Computed values

## Si$_3$GeSn$_2$ [Cm, no. 8], uniaxial strain ε = -2.25% along [001]
PBEsol results
maximum distance from Sn to its first-shell neighbors: 2.747 angstrom
average lateral strain: 0.561 %

## LaAgOSe [I4$_1$md, no. 109]
PBEsol results
ΔE$_f$: -1.68 eV/atom

## Mg$_2$CdZnO$_4$ [C2/m, no. 12], under biaxial strain of +2% in the (100) plane, other dimensions fixed
CHGNet 0.3.0 (machine-learned potential) results
elastic strain energy: 7.635 meV per atom
mean in-plane stress (negative in compression): 5.662 GPa

## NiAs-type chromium antimonide, at a pressure of 7.5 GPa
PBE results
D(E) averaged from about 0.2 eV below to about 0.2 eV above E$_F$: 0.566 states/eV per atom
spin polarization near the Fermi level: 19.58 %
highest spin magnetic moment among all atomic sites: 2.284 μ_B
lab value: CrSb (B8_1 (NiAs type), P63/mmc) at ambient pressure: ordered moment = 2.7 μB (for Cr, given as 2S, below Neel point, neutron diffraction)

## YbGeP$_2$ [P3m1, no. 156], at a pressure of 4 GPa
LDA results
D(E) averaged from about 0.2 eV below to about 0.2 eV above E$_F$: 0.777 states/eV per atom
mean carrier speed at the Fermi energy: 2.843 10⁵ m/s

## Ca$_2$SnTeO$_6$ [C2/m, no. 12]
SevenNet-l3i5 (machine-learned potential) results
lowest zone-center optical phonon frequency (negative if imaginary): -25.25 cm^-1

## IrAl$_3$ [R-3m, no. 166], uniaxial strain ε = -1.6% along [1-100]
LAK results
D(E) averaged from about 0.2 eV below to about 0.2 eV above E$_F$: 0.350 states/eV per atom

## AgSbO3 [R-3c]
PBE results
remark: doubtful: it includes the strain energy of another functional's geometry
ΔE$_f$: -0.80 eV/atom

## rutile TiO2 [P42/mnm]
LDA+U results
polycrystalline shear modulus in the Voigt-Reuss-Hill approximation: 113.5 GPa
Hill Young's modulus E$_H$: 294.3 GPa
energy relative to the P3121 phase: -340.3 meV per atom
VRH Poisson's ratio: 0.296
lab value: shear modulus = 112.4 GPa (rutile, 298 K, isotropic average), Young's modulus = 283 GPa (rutile, ceramic), Poisson's ratio = 0.28 (296 K, purity 99.6%, sample density 4.01 g/cm3)

## B$_4$AlNP$_4$ [R3m, no. 160]
SevenNet-0 (machine-learned potential) results
ΔE$_f$: -0.54 eV/atom

## Hf$_2$Zr$_5$N$_7$ [C2/m, no. 12], C2/m configuration, 48% heteroatomic pairs
PBE results
volume per atom: 12.1 A^3/atom

## CrSn7Ge2O20 [C2/m]
PBE+U results
unit-cell edge length a: 14.27 angstrom
b lattice parameter: 6.661 angstrom
cell parameter along the c axis: 7.421 angstrom
conventional unit cell angle β: 92.60 deg

## niobium arsenide (NbAs) [I4$_1$md, no. 109], +2.4% (001) biaxial strain
PBEsol results
volume per atom: 17.6 A^3/atom
lab value: unstrained NbAs (I41md): volume = 17.39 Å³/atom (diffraction)

## In2PAs [P-4m2], -1.2% biaxial strain in the (001) plane
GFN1-xTB (tight binding) results
remark: without LO-TO splitting
highest Γ-point phonon frequency: 331 cm^-1

## PdNi$_3$In$_2$ [P-6m2, no. 187]
PET-OMat-S (machine-learned potential) results
polycrystalline shear modulus in the Voigt-Reuss-Hill approximation: 43.92 GPa
Hill Young's modulus E$_H$: 117.2 GPa
elastic stiffness c11: 192.8 GPa
elastic stiffness c12: 99.90 GPa
elastic stiffness c13: 68.83 GPa
elastic stiffness c33: 197.0 GPa

## YScInN$_3$ [P3m1, no. 156], -1.6% (11-20) biaxial strain
MACE-MPA-0 (machine-learned potential) results
elastic strain energy: 7.109 meV per atom
mean in-plane stress (negative in compression): -5.525 GPa

## ordered Hf$_{0.5}$Zr$_{0.5}$O$_2$ [R-3m, no. 166]
PBE results
electron band mass: 0.91 m0

## NaLiBi2O6 [R3]
PBE results
remark: doubtful
directional harmonic mean hole mass ⟨1/m$_h$*⟩⁻¹: 5.112 m0

## In$_3$GaAl$_2$N$_6$ [P3m1, no. 156]
RPBE results
calculated E$_g$^dir: 0.527 eV

## YScSi$_2$O$_7$ [C2, no. 5]
PBEsol results
remark: doubtful: it includes the strain energy of another functional's geometry
ΔE$_f$: -3.30 eV/atom

## Hf$_2$SnGeO$_8$ [Immm, no. 71]
HSE06 results
calculated E$_g$^dir: 3.461 eV

## Tl2Al2SO3 [R-3m]
LDA results
calculated energy gap: 1.27 eV

## MoSeTe [P-6m2, no. 187], under biaxial strain of +2% in the (0001) plane, other dimensions fixed
rev-vdW-DF2 results
elastic strain energy: 9.764 meV per atom
mean in-plane stress (negative in compression): 3.427 GPa

## Pd$_2$Ni$_2$SiGe$_3$ [Pm, no. 6], -2% (001) biaxial strain
PBEsol results
maximum distance from Pd to its first-shell neighbors: 2.915 angstrom
(001) out-of-plane strain: 2.406 %

## WC-type NbN [P-6m2], at 12 GPa
PET-OMAD-S (machine-learned potential) results
volume per atom: 10.3 A^3/atom
lab value: NbN (P-6m2) at ambient pressure: volume = 10.44 Å³/atom (diffraction)

## rock salt tantalum carbide, under biaxial strain of -3% in the (001) plane, other dimensions fixed
PBE results
mean nearest-neighbour distance: 2.172 angstrom
minimum first-shell distance around C: 2.172 angstrom
maximum distance from C to its first-shell neighbors: 2.239 angstrom

## Mn$_2$IrPd [C2/m, no. 12]
MACE-MPA-0 (machine-learned potential) results
volume per atom: 14.5 A^3/atom

## SnPt2S6, sheet
LDA results
remark: doubtful: it includes the strain energy of another functional's geometry
ΔE$_f$: -0.49 eV/atom

## B2 AlRu
PBE results
K$_0$: 206 GPa
lab value: bulk modulus = 208 GPa (polycrystal, experimental column of Table 8)

## InAlO3 [Cm], +1.6% biaxial strain in the (010) plane, other dimensions held
PBEsol results
mean nearest-neighbour distance: 1.914 angstrom
minimum first-shell distance around Al: 1.800 angstrom
maximum distance from Al to its first-shell neighbors: 2.056 angstrom

## Hf4CoIr3Sb4 [P-43m]
PBEsol results
calculated energy gap: 1.21 eV

## rock-salt KBr [Fm-3m]
PBEsol results
ρ$_{calc}$: 2.804 g cm⁻³
mean nearest-neighbour distance: 3.278 angstrom
unit-cell edge length a: 6.556 angstrom
average Br-site bond length (6 nearest neighbors): 3.278 angstrom
lab value: density = 2.75 g/cm³ (cubic, specific gravity), a = 6.59 Å (rock salt, single crystal, X-ray diffraction)